With SevenNet-l3i5 (machine-learned potential), we obtain for CoPtNi6 in P4/mmm a polycrystalline shear modulus in the Voigt-Reuss-Hill approximation of 81.68 GPa, a VRH Young's modulus of 219.4 GPa, a C11 of 302.7 GPa, a C12 of 195.6 GPa, a C13 of 199.5 GPa and a C33 of 301.2 GPa.

Calculations on ordered GaAs₀.₅Sb₀.₅ in P3m1 (lattice fixed to that of Al₂AsSb) with WC yield a polycrystalline shear modulus in the Voigt-Reuss-Hill approximation of 32.36 GPa, a VRH Young's modulus of 81.28 GPa, a C11 of 101.7 GPa, a C12 of 37.39 GPa, a C13 of 24.64 GPa and a C33 of 123.0 GPa.

Calculations on Al₅CoTaTi in P4/mmm with SevenNet-l3i5 (machine-learned potential) yield a polycrystalline shear modulus in the Voigt-Reuss-Hill approximation of 26.91 GPa, a VRH Young's modulus of 75.30 GPa, a C11 of 156.9 GPa, a C12 of 149.7 GPa, a C13 of 87.29 GPa and a C33 of 168.5 GPa.

With PET-OMat-S (machine-learned potential), we obtain for Al₃Ru₃Ni in Cm a polycrystalline shear modulus in the Voigt-Reuss-Hill approximation of 89.92 GPa and a VRH Young's modulus of 233.5 GPa.

With MACE-MPA-0 (machine-learned potential), we obtain for Sn₂CSi₅ in Cm a polycrystalline shear modulus in the Voigt-Reuss-Hill approximation of 20.16 GPa and a VRH Young's modulus of 54.89 GPa.

With MACE-MPA-0 (machine-learned potential), we obtain for AlIn₅As₆ in Cm a polycrystalline shear modulus in the Voigt-Reuss-Hill approximation of 22.22 GPa, a VRH Young's modulus of 58.76 GPa, a Poisson's ratio from the Hill-averaged bulk and shear moduli of 0.323, a Vickers hardness predicted by an empirical model of 3.355 GPa, a polycrystalline longitudinal elastic wave velocity v_l of 4.080 km/s and a polycrystalline transverse sound velocity of 2.088 km/s.

With PET-OMat-S (machine-learned potential), we obtain for MnCrB₈ in C2/m a polycrystalline shear modulus in the Voigt-Reuss-Hill approximation of 224.8 GPa, a VRH Young's modulus of 527.6 GPa, a Poisson's ratio from the Hill-averaged bulk and shear moduli of 0.174, a polycrystalline longitudinal elastic wave velocity v_l of 11.40 km/s, a polycrystalline transverse sound velocity of 7.166 km/s and a Debye temperature Θ_D from the average sound velocity of 1209 K.

Calculations on 6H-ZnS in P63mc (started as P63mc (form 2)) with Stillinger-Weber (force field) yield a polycrystalline shear modulus in the Voigt-Reuss-Hill approximation of 22.19 GPa, a VRH Young's modulus of 60.91 GPa, a C11 of 110.8 GPa, a C12 of 65.06 GPa, a C13 of 63.16 GPa and a C33 of 111.5 GPa. In the lab, ZnS (F-43m) shows a Young's modulus of 74 GPa (polycrystal, standard CVD). In the lab, ZnS (sphalerite, F-43m) shows a shear modulus of 31.5 GPa (298 K).

With SevenNet-0 (machine-learned potential), we obtain for ordered Ga₁.₅Al₀.₅AsBi in Cm a polycrystalline shear modulus in the Voigt-Reuss-Hill approximation of 15.50 GPa, a VRH Young's modulus of 41.40 GPa, a Poisson's ratio from the Hill-averaged bulk and shear moduli of 0.336, a polycrystalline longitudinal elastic wave velocity v_l of 3.253 km/s, a polycrystalline transverse sound velocity of 1.617 km/s and a Debye temperature Θ_D from the average sound velocity of 177.6 K.

With DFT-PBEsol, we obtain for wurtzite InSb (remark: doubtful) a polycrystalline shear modulus in the Voigt-Reuss-Hill approximation of 18.81 GPa, a VRH Young's modulus of 49.21 GPa, a C11 of 69.18 GPa, a C12 of 34.97 GPa, a C13 of 22.81 GPa and a C33 of 84.75 GPa. Measurements on InSb (F-43m) find a shear modulus of 22.1 GPa (isotropic average of measured elastic constants). Measurements on InSb (zincblende, F-43m) find a Young's modulus of 61.9 GPa (isotropic polycrystal average).

Calculations on Ga₂InAs₃ in Imm2 with DFT-PBE (remark: doubtful) yield a polycrystalline shear modulus in the Voigt-Reuss-Hill approximation of 33.21 GPa, a VRH Young's modulus of 83.15 GPa, a Poisson's ratio from the Hill-averaged bulk and shear moduli of 0.252, a Vickers hardness predicted by an empirical model of 5.015 GPa, a polycrystalline longitudinal elastic wave velocity v_l of 4.398 km/s and a polycrystalline transverse sound velocity of 2.534 km/s.

Calculations on BeLiP in P4/nmm with DFT-PBE yield a polycrystalline shear modulus in the Voigt-Reuss-Hill approximation of 43.43 GPa, a VRH Young's modulus of 106.0 GPa, a C11 of 174.5 GPa, a C12 of 7.77 GPa and a C13 of 23.80 GPa.

Calculations on ordered Mg₀.₅Cd₀.₅Al₂O₄ in F4̄3m with SevenNet-0 (machine-learned potential) yield a polycrystalline shear modulus in the Voigt-Reuss-Hill approximation of 67.44 GPa, a VRH Young's modulus of 179.4 GPa, a C11 of 225.8 GPa, a C12 of 151.3 GPa and a C44 of 100.3 GPa.

With DFT-PBEsol, we obtain for MgGeN2 in P3m1 a polycrystalline shear modulus in the Voigt-Reuss-Hill approximation of 71.11 GPa, a VRH Young's modulus of 182.0 GPa, a C11 of 250.6 GPa, a C12 of 96.87 GPa and a C13 of 66.77 GPa.

Calculations on MoW₂Se₉ in Cmmm with PET-OMAD-S (machine-learned potential) yield a polycrystalline shear modulus in the Voigt-Reuss-Hill approximation of 24.55 GPa, a VRH Young's modulus of 64.92 GPa, a Poisson's ratio from the Hill-averaged bulk and shear moduli of 0.322, a polycrystalline longitudinal elastic wave velocity v_l of 4.252 km/s, a polycrystalline transverse sound velocity of 2.179 km/s and a Debye temperature Θ_D from the average sound velocity of 230.3 K.

Calculations on InScO₃ in C2/m with MACE-MPA-0 (machine-learned potential) yield a polycrystalline shear modulus in the Voigt-Reuss-Hill approximation of 43.38 GPa and a VRH Young's modulus of 118.2 GPa.